First-principles data

- tantalum(V) nitride (Ta₃N₅) (C2/m): r2SCAN calculated minimum direct band gap 2.18 eV
- YGeCl5 (C2/m): HSE06 calculated minimum direct band gap 5.16 eV
- Sb₃O₄Cl (P2/c): HSE06 calculated minimum direct band gap 4.11 eV
- rock-salt calcium telluride: r2SCAN+rVV10 calculated minimum direct band gap 3.01 eV
- Nb2WO6(SeO3)2 (R-3), no spin: HSE06+D3 calculated minimum direct band gap 3.11 eV, ρ_calc 4.95 g/cm3
- Ce(HPO₃)₂ (P3̄m1): HSE06 calculated minimum direct band gap 3.24 eV
- NaAg₂TaS₄ (Fmm2): r2SCAN+rVV10 calculated minimum direct band gap 2.52 eV
- NaAl₃Ti₂O₉ (R3̄): HSE06 calculated minimum direct band gap 5.15 eV
- CsGaS₂-mC16: HSE06 calculated minimum direct band gap 4.44 eV
- ScAlAs₂ (I4̄2d): HSE06+D3 calculated minimum direct band gap 2.11 eV, ρ_calc 3.75 g/cm3, energy above the convex hull of competing phases 397 meV/atom
- gamma-germanium selenide (P6₃mc): r2SCAN+D4 calculated minimum direct band gap 0.35 eV; vs experiment: GeSe (Pnma): smallest direct gap 1.15 eV (single crystal, room-temperature absorption)
- YAcF₆ (P6̄): r2SCAN calculated minimum direct band gap 8.46 eV
- beryllium hydroxide (Be(OH)₂) (P4₂/nmc): HSE06 calculated minimum direct band gap 6.64 eV
- CsYSe₂ (P6₃/mmc): HSE06 calculated minimum direct band gap 3.52 eV
- Ca₆WH₁₂ (R3̄): HSE06 calculated minimum direct band gap 1.30 eV
- LiLa₂NbO₆ (P2₁/c): r2SCAN calculated minimum direct band gap 4.04 eV
- indium tellurate (In₂TeO₆) (P312): HSE06 calculated minimum direct band gap 2.83 eV
- RbDyO2 (R-3m): HSE06 (remark: 4f levels left out) calculated minimum direct band gap 5.23 eV
- BaCu2S2 (C2/m): HSE06 calculated minimum direct band gap 1.88 eV; vs experiment: BaCu2S2 (α, Pnma): band gap 2.3 eV
- PbSnTe2 (P4/mmm): r2SCAN+rVV10 calculated minimum direct band gap 0.13 eV
- TlPbPO₄ (Pnma): HSE06 calculated minimum direct band gap 4.62 eV
- ordered Cs₀.₅Na₀.₅MgH₃ (Fm3̄m): HSE06 calculated minimum direct band gap 3.78 eV
- CaPbCl₆ (P312): HSE06 calculated minimum direct band gap 2.73 eV
- Rb₂CF₆ (I4̄2m): HSE06 calculated minimum direct band gap 6.95 eV